At the r²SCAN+rVV10 level, NaBr2Cl (Pnma) shows a crystal density of 3.20 g/cc and a cohesive energy of the solid of 2.38 eV atom⁻¹. According to r²SCAN+rVV10, In2Sb2Te5 (P-3m1) has a cell volume per atom of 34.4 A^3/atom. At the r²SCAN+rVV10 level, AgCuHgZnBr6 (C2) shows a computed minimum vertical gap between the valence and conduction bands of 1.02 eV. At the HSE06 hybrid DFT level, BN (F-43m) shows a computed minimum vertical gap between the valence and conduction bands of 10.59 eV. As measured, BN (hexagonal (layered), P63/mmc) has a smallest direct gap of 6.42 eV (film, 300 K, photocurrent excitation spectroscopy). According to r2SCAN meta-GGA, BeAu2SiS4 (I222) has a shear modulus μ of 17 GPa and a Young's modulus of elasticity of 42 GPa. At the the Boltzmann equation for a metal (on r²SCAN's electron-phonon coupling, with PBEsol's spin-orbit correction) level, LiCu2Sn (P63/mmc) (spin-orbit: if heavy) shows an intrinsic (phonon-limited) resistivity ρ at 300 K of 7.54 micro-ohm cm, a minimum over directions of the phonon-limited resistivity ρ at 300 K (r2SCAN, with SOC correction if any) of 7.01 micro-ohm cm, a resistivity along the most resistive direction divided by that along the least resistive (r²SCAN, any spin-orbit correction included) of 1.12, an electron mean free path λ at 300 K (r2SCAN, with any SOC correction) of 18.8 nm, a r2SCAN Drude scattering time τ of electrons at 300 K, including any SOC correction of 17.5 fs and an electrical resistivity of a square nanowire 8 nm wide at 300 K (r2SCAN, with any SOC correction) of 17.4 micro-ohm cm. At the Meep, on r²SCAN level, Hf3Al3C5 (P63/mmc) shows a wire-grid extinction ratio (ER) at λ = 248 nm of 43.8 dB and a WGP transmittance at 248 nm of 42 %. According to DFT (PBEsol), YCo2B2 (105) (I4/mmm) (nonmagnetic calculation) has a surface energy of 2.41 J m⁻².